Calculated properties

Q: What does r2SCAN give for MgLaAuP<sub>2</sub> (space group P3m1, No. 156)?
A: The V/N is 21.7 Å³ per atom.

Q: What does PBEsol give for Ca<sub>4</sub>SbCl<sub>5</sub> (space group Immm, No. 71)?
A: The V/N is 27.2 Å³ per atom.

Task: estimate the HSE06 result for α-Ti (shear strain of +1.8% between the [0001] and [11-20] directions).
Answer: calculated VBM–CBM gap 0.00 eV
As measured, unstrained Ti (P63/mmc) has a band gap of 0 eV (a metal, no gap).

Q: What does MACE-MPA-0 (machine-learned potential) give for Sc<sub>3</sub>InO (space group Pmmm, No. 47) (remark: without LO-TO splitting)?
A: The highest-frequency Γ mode without LO–TO splitting is 395 cm⁻¹.